barite-type BaCrO4, based on the r2SCAN crystal structure by RPA → bulk modulus 55 GPa [experiment: bulk modulus = 53.3 GPa (powder, synchrotron X-ray diffraction in a diamond-anvil cell with helium)]
stibnite Sb2S3 by r2SCAN+D4, Reuss's bound, as under hydrostatic pressure → bulk modulus 23 GPa [experiment: bulk modulus = 27.2 GPa (300 K, synchrotron powder XRD)]
hP12-WB2 in P63/mmc by r2SCAN → bulk modulus 337 GPa [experiment: bulk modulus = 349 GPa (powder, ultrasonic)]
hcp Re in P6_3/mmc by RPBE → bulk modulus 356 GPa [experiment: bulk modulus = 363.5 GPa (single crystal, 298 K, Reuss value from single-crystal elastic constants)]
fcc Au, based on the r2SCAN crystal structure by RPA → bulk modulus 170 GPa [experiment: bulk modulus = 173.2 GPa (298 K, isothermal)]
grossular (Ca3Al2Si3O12) by PET-OMAD, Reuss's bound at 300 K, on a structure that the potential relaxed and DFT didn't → bulk modulus 151 GPa [experiment: bulk modulus = 167 GPa (grossular, 300 K)]
beta-AgI by PBE0 → bulk modulus 26 GPa [experiment: bulk modulus = 24 GPa (295 K)]
PbFeO(BO3) in Pnma by r2SCAN → bulk modulus 69 GPa
YAP (YAlO3) by r2SCANh → bulk modulus 215 GPa [experiment: bulk modulus = 192 GPa]
CeS in Fm-3m by LAK → bulk modulus 74 GPa [experiment: bulk modulus = 82 GPa (powder, isothermal, static compression)]
zircon TbVO4 by B3LYP → bulk modulus 132 GPa [experiment: bulk modulus = 122 GPa (zircon, powder, 300 K, high-pressure synchrotron XRD)]
melilite-type Ca2MgSi2O7 by MS2 → bulk modulus 96 GPa [experiment: bulk modulus = 93.5 GPa (powder, synchrotron X-ray diffraction)]